First-principles data

formula & symmetry & method & result & lab value \\
\hline
ZrSnF$_6$ & P2/c & PBE0 & computed minimum direct band gap 5.70 eV; computed energy gap including spin-orbit interaction 5.67 eV; crystal density 4.46 g cm⁻³; decomposition energy (negative if stable) -5 meV atom⁻¹ & ZrSnF6 (phase not stated): density 4.21 g/cm³ (298 K) \\
calcium pyroniobate (Ca$_2$Nb$_2$O$_7$) & Fd-3m & HSE06 & computed minimum direct band gap 2.93 eV & - \\
GdI$_2$Br & C2/m & HSE06 & computed minimum direct band gap 4.05 eV & - \\
Sr$_2$CaTi$_3$O$_9$ & P4/mmm & HSE06 & computed minimum direct band gap 3.80 eV; crystal density 4.78 g cm⁻³; decomposition energy (negative if stable) 20 meV atom⁻¹ & - \\
dolomite-type barium titanium borate & - & HSE06 & computed minimum direct band gap 4.36 eV; crystal density 4.16 g cm⁻³; decomposition energy (negative if stable) 1 meV atom⁻¹ & - \\
gadolinium orthogallate (GdGaO$_3$) & Pnma & HSE06 & computed minimum direct band gap 5.73 eV & - \\
ThRu$_2$P$_2$ & Pnma & HSE06 & computed minimum direct band gap 0.67 eV & - \\
barium zirconate (BaZrO$_3$) & I4/mcm & HSE06 & computed minimum direct band gap 4.70 eV & BaZrO3 (cubic perovskite, Pm-3m): smallest direct gap 4.86 eV (UV-visible transmittance) \\
BaCdAsH & P4/nmm & r2SCAN+rVV10 & computed minimum direct band gap 1.13 eV & - \\
Th2N2Se & P-3m1 & HSE06 & computed minimum direct band gap 2.46 eV & - \\
CsCeCuS$_3$ & Cmcm & HSE06 & computed minimum direct band gap 1.94 eV & - \\
AgCuCdSiSe$_4$ & Pc & HSE06 & computed minimum direct band gap 1.46 eV; computed energy gap including spin-orbit interaction 1.42 eV & - \\
Ag2FeSiSe4 & Pmn21 & HSE06 & computed minimum direct band gap 2.03 eV & - \\
LaBi$_7$Ti$_6$O$_{24}$ & P1 & HSE06 & computed minimum direct band gap 4.13 eV; crystal density 7.68 g cm⁻³; decomposition energy (negative if stable) 1 meV atom⁻¹ & - \\
Y$_2$CrSbO$_7$ & Imma & HSE06 & computed minimum direct band gap 3.97 eV & - \\
MgZnTeS & P3m1 & HSE06 & computed minimum direct band gap 2.42 eV; computed energy gap including spin-orbit interaction 2.13 eV & - \\